Compound  Symmetry  System  Functional  Cell volume per atom [Å³ per atom]  expt.
awaruite (Ni3Fe)  -  under biaxial strain of +2% in the (001) plane  LAK  12  unstrained Ni3Fe (Pm-3m): volume = 11.14 Å³/atom (diffraction)
Na2TiWO6  R3  uniaxial strain ε = -1% along [11-20]  SevenNet-l3i5 (machine-learned potential)  12  -
Hg3Zn3S5Se  P3m1  under biaxial strain of +1% in the (0001) plane  MACE-MPA-0+D3(BJ) (machine-learned potential)  23  -
CaIn2  Fd-3m  -  PET-OMat-S (machine-learned potential)  28  -
Co  Fm-3m  -0.75% uniaxial strain along [111]  PBE  11  unstrained Co (Fm-3m): volume = 11.17 Å³/atom (diffraction)
ordered PbS0.5Te0.5  R3m  -  SevenNet-l3i5 (machine-learned potential)  41  -
Sn3PbGe4Si4  Cm  uniaxial strain ε = -0.5% along [010]  r2SCAN  26  -
antiperovskite Ca3SnO  Pm-3m  uniaxial strain ε = +2.25% along [001]  PBE  23  unstrained Ca3SnO (Pm-3m): volume = 22.59 Å³/atom (diffraction)
CuScCl4  Cmmm  pressure: 6 GPa  MACE-MPA-0 (machine-learned potential)  21  -
AgAl  Pmmn  -  r2SCAN  16  AgAl (R-3m): volume = 17.18 Å³/atom (diffraction)
SrHgPCl  Pmm2  -  r²SCAN+D3(BJ)-ATM  27  -
zirconium diselenide  P42/nmc  -  PBE  24  -